Computed values

HSE06 hybrid DFT gives CdS in P42/mnm a density ρ of 4.468 g cm⁻³, a mean NN distance of 2.522 angstrom, a lattice constant a of 7.158 angstrom, a unit cell dimension c of 4.192 angstrom and a ⟨dNN⟩ (Cd site, 4-fold coordination) of 2.555 angstrom. In the lab, CdS (hexagonal, P63mc) shows a density of 4.8 g/cm³.

HSE06 hybrid DFT gives VCuIn2S4 in Amm2 (remark: doubtful: it includes the strain energy of another functional's geometry) a formation enthalpy of -0.6 eV atom⁻¹.

HSE06 hybrid DFT gives ordered MgSe0.125Te0.875 in Pmm2 (uniaxially strained by +4.5% along [010]) a cell volume per atom of 33 Å³/atom.

SevenNet-0+D3(BJ) (machine-learned potential) gives C10H3Br2Cl2IN2 in P1 (at a pressure of 2 GPa) a cell volume per atom of 14 Å³/atom. Experiment gives C10H3Br2Cl2IN2 (P1) at ambient pressure a volume of 16.71 Å³/atom (110 K, diffraction).

r2SCAN meta-GGA gives MgCd2Zn2O5 in I-4m2 (-0.8% biaxial strain in the (001) plane) a lattice constant a of 3.318 angstrom, a unit cell dimension c of 24.48 angstrom, a density ρ of 5.667 g cm⁻³, a mean NN distance of 2.023 angstrom, a minimum distance from Cd to its nearest neighbors of 2.194 angstrom and a distance from cadmium to the furthest atom in its first coordination sphere of 2.197 angstrom.

DFT (PBEsol) predicts that GaB4As3PSb in P1 (biaxial ε∥ = -2%, (100) plane) has an electron effective mass m* of 0.31 m_e.

DFT (PBEsol) predicts that Cr2Nb2TaN5 in Imm2 has a net spin moment of 0.5 μ_B/atom.

TASK gives VS2 in R3m (on the lattice of TaS2) a near-Fermi-level density of states (DOS, window half-width ≈ 0.2 eV) of 0.226 states/eV per atom, a spin polarization around the Fermi energy of 97.04 % and a highest spin moment of any atom of 1.365 μ_B.

HSE06 hybrid DFT gives YNa2KCl6 in R3 (biaxial ε∥ = -3%, (0001) plane) an εzz (z normal to the (0001) plane) of 2.987 %.

DFT-LDA predicts that Zn4Cd2Se3Te3 in P3m1 (remark: doubtful: the gap is so narrow that the bands may be crossed or inverted) has a theoretical lowest direct band-gap energy E_dir of 0.072 eV.

DFT (PBEsol) predicts that BaCo2Si in Pmmn has a near-Fermi-level density of states (DOS, window half-width ≈ 0.2 eV) of 1.141 states/eV per atom, a spin polarization around the Fermi energy of -66.24 % and a highest spin moment of any atom of 0.945 μ_B.

HSE06 hybrid DFT predicts that ZnCd2PbSe4 in P1 has a density ρ of 6.202 g cm⁻³, a mean NN distance of 2.578 angstrom, a lattice constant a of 7.483 angstrom, a unit-cell edge length b of 8.144 angstrom and a unit cell dimension c of 8.292 angstrom.

r2SCAN+D3(BJ) predicts that ordered HfSe1.8Te0.2 in P3m1 (biaxial ε∥ = +1%, (0001) plane) has an εzz (z normal to the (0001) plane) of -0.457 %.

PET-OMat-S (machine-learned potential) predicts that LuLaSb2 in P4/mmm has a minimum optical phonon frequency ω_min at the Γ point (imaginary modes negative) of 48.28 cm⁻¹.

SOGGA11 predicts that Ba2CoZnSe6 in Fm-3m has a cell volume per atom of 24 Å³/atom.

TM gives NbTiSi2As2 in P4mm a cell volume per atom of 16 Å³/atom.

PBEsol+DMFT gives Nb2WS4Se2 in P3m1 a max. long-lived d moment (PM state) of 0.239 μ_B, a maximum short-time (τ = 0) d-shell moment of 1.692 μ_B and a mass enhancement m*/m of 1.150.

LAK gives CdMgBa2As4 in I-4m2 (remark: doubtful: it includes the strain energy of another functional's geometry) a formation enthalpy of -0.8 eV atom⁻¹.

MACE-MPA-0 (machine-learned potential) predicts that NiRh3 in R-3m has a Voigt–Reuss–Hill shear modulus of 127.2 GPa, a Young's modulus E in the Hill approximation of 327.6 GPa, an elastic constant C11 of 455.9 GPa, an elastic constant C12 of 177.1 GPa, an elastic constant C13 of 150.2 GPa and an elastic constant C33 of 451.4 GPa.

HSE06 hybrid DFT gives Al4SrBaO8 in P1 (remark: doubtful: it includes the strain energy of another functional's geometry) a formation enthalpy of -3.2 eV atom⁻¹.

PET-MAD-S 1.6 (machine-learned potential) predicts that Sc3RhGaAl2SnGe in Imm2 has a cell volume per atom of 18 Å³/atom.

rigid-ion Morse (force field) gives Zn5MgO6 in C222 ((010) plane strained biaxially by +1.6%, remaining dimensions unchanged) an energy relative to the unstrained structure of 5.569 meV/atom and a mean biaxial stress (tension positive) of 4.497 GPa.

HISS predicts that W3Se2Te4 in P-6m2 has a theoretical lowest direct band-gap energy E_dir of 0.685 eV.

PET-MAD-S 1.6 (machine-learned potential) gives PbBaPCl in R3m a Voigt–Reuss–Hill shear modulus of 11.09 GPa, a Young's modulus E in the Hill approximation of 27.68 GPa, an elastic constant C11 of 49.32 GPa, an elastic constant C12 of 13.27 GPa, an elastic constant C13 of 9.17 GPa and an elastic constant C33 of 19.90 GPa.